Simulation summary

monoclinic TiO
functional: r2SCAN
elongation of the equilibrium shape: 1.03
flatness of the equilibrium shape: 1.01
share of the equilibrium shape on its main form of face: 26 %
mean surface energy of the equilibrium shape: 1.46 J/m²
formation energy of a 5 nm particle: -2.613 eV per atom

wurtzite BP (P63mc), (10-10) surface
functional: the study of adsorption in HSE06+D4 (starting from r2SCAN+rVV10's structures)
adsorption energy of H by HSE06+D4: -0.46 eV

orthorhombic AlNb5C2 (Immm, no. 71)
functional: r2SCAN
density: 7.31 g/cm³
energy above competing phases: 199 meV/atom
cohesive energy: 6.73 eV/atom
states at Fermi level: 0.41 per eV per atom

BiAgCs2Cl6 double perovskite
functional: r2SCAN+rVV10
formation energy: -1.65 eV per atom

Ni4Pb3Si (P21/m)
functional: r2SCAN
bulk modulus: 59 GPa

tetragonal Ag3SbS4 (I-42m, no. 121)
functional: r2SCAN
bulk modulus: 54 GPa

FeGaTeO6 (P-31c)
functional: r2SCAN
magnetic moment: 0.00 μB per atom

SrAg6Ge2 (P4/mmm)
functional: r2SCAN
shear modulus: 27 GPa
Young's modulus: 72 GPa

tetragonal AlPt2Mg (P4/mmm, no. 123), V_Al (q = 0)
functional: r2SCAN
change of the net moment by a vacancy: 0.00 μB

Cu2ZrSn (P63/mmc), (11-20) surface
functional: r2SCAN
surface energy: 1.46 J/m²

orthorhombic SnMgAsP (I212121, no. 24), Cl_i
functional: the study of a defect (r2SCAN+rVV10, against HSE06's band edges)
defect's formation energy in mid-gap, under the growth that favours it: 3.07 eV
interstitial's formation energy in mid-gap, from its element: 0.34 eV

tetragonal InCu2BTe4 (I-4, no. 82)
functional: HSE06 with spin-orbit coupling where it matters, at 300 K
density-of-states mass of the holes in HSE06: 0.38 mₑ

cubic Rh2ZnO4 (Fd-3m, no. 227)
functional: r2SCAN
density: 7.20 g/cm³
energy above competing phases: -37 meV/atom
cohesive energy: 4.53 eV/atom

Hg4CdTe5 (I-4m2)
functional: HSE06
theoretical band gap: 0.23 eV
experiment: Hg4CdTe5 (alloy, F-43m): band gap 0.15 eV (295 K, standard empirical value)

orthorhombic Pt3Sc2Si5 (Cmc21, no. 36), (041) surface
functional: r2SCAN
surface energy: 1.26 J/m²

orthorhombic CoBa2O4 (Pnma, no. 62)
functional: r2SCAN
largest atomic moment: 2.90 μB
magnetisation: 0.00 T
lead of parallel spins over the best other order: -19.4 meV per magnetic atom
experiment: CoBa2O4 (monoclinic, P21/c): ordered moment 2.69 μB (single crystal, for Co, 5 K, single-crystal neutron diffraction)

Ta8W (I4/mmm)
functional: r2SCAN+rVV10
density: 17.10 g/cm³
energy above competing phases: 9 meV/atom
cohesive energy: 8.37 eV/atom
states at Fermi level: 1.08 per eV per atom

trigonal Si3Te2S (P-3m1, no. 164)
functional: r2SCAN+rVV10
bulk modulus: 59 GPa

trigonal Ga2Mg2Se3S2 (P-3m1, no. 164)
functional: r2SCAN+rVV10
density: 4.10 g/cm³
energy above competing phases: 4 meV/atom
cohesive energy: 3.80 eV/atom

Ag3Cd2In3Se8 (P-4)
functional: r2SCAN+rVV10
magnetic moment: 0.00 μB per atom

Nb12Ga3Ge (Pmmm)
functional: r2SCAN
formation energy: -0.26 eV per atom

SrPd2Ga3 (P6/mmm), (11-21) surface
functional: r2SCAN
remark: on (11−21), S next to Sr, H to Pd
barrier to splitting adsorbed H2S in r2SCAN: 0.31 eV
transition-state energy for splitting H2S in r2SCAN: -0.192 eV

orthorhombic ordered CdSe0.2S0.8 (Cmc21, no. 36)
functional: r2SCAN+rVV10
volume: 25.7 Å³ per atom

spinel In2CdS4, V_In (q = 0), indium chemical potential at its upper limit
functional: r2SCAN
formation energy: 5.25 eV